Ga3In4As4Sb3 (R3m, no. 160)
functional: SOGGA11
atomic volume: 29.0 Å³ per atom

MgPt2 (Fd-3m, no. 227)
functional: r²SCAN
atomic volume: 17.2 Å³ per atom

cubic double perovskite Sr2ZnWO6
functional: GGA-PBEsol
atomic volume: 12.4 Å³ per atom
expt.: volume = 12.59 Å³/atom (diffraction)

Mg2Pt2ZnIn (P-4m2, no. 115), pressurized to 2 GPa
functional: HSE
atomic volume: 19.6 Å³ per atom

V2Pt3Zn (P4/mmm, no. 123), +1.6% (110) biaxial strain
functional: rev-vdW-DF2
atomic volume: 14.4 Å³ per atom

Cd5ZnS3Se3 (P3m1, no. 156)
functional: Stillinger-Weber (force field)
atomic volume: 25.3 Å³ per atom

K2In2S3Te (C2, no. 5)
functional: r²SCAN
atomic volume: 32.0 Å³ per atom

Sc4AgGa2In (R-3m)
functional: SOGGA
atomic volume: 19.3 Å³ per atom

Na2Mo2O7 (P-1, no. 2)
functional: PBE0-1/3
atomic volume: 14.3 Å³ per atom

SbS (P-3m1, no. 164)
functional: r²SCAN+D4
atomic volume: 25.9 Å³ per atom

Hf2NbGa2 (P4/mbm)
functional: GGA-PBEsol
atomic volume: 17.9 Å³ per atom

Bi-IV, under uniaxial strain of +1.5% in the [001] direction
functional: GGA-PBEsol
atomic volume: 31.0 Å³ per atom
expt.: unstrained Bi (R-3m): volume = 35.38 Å³/atom (diffraction)

InB3NP3 (Pm, no. 6), pressurized to 6 GPa
functional: r²SCAN
atomic volume: 12.7 Å³ per atom

Ga4In4As6BiSb (Pm)
functional: GGA-PBEsol
atomic volume: 27.3 Å³ per atom

VCu (P4/mmm, no. 123)
functional: GGA-PBEsol
atomic volume: 12.2 Å³ per atom

Ni4V2Ge5 (Ibam, no. 72), under uniaxial strain of -1% in the [100] direction
functional: GGA-PBEsol
atomic volume: 13.3 Å³ per atom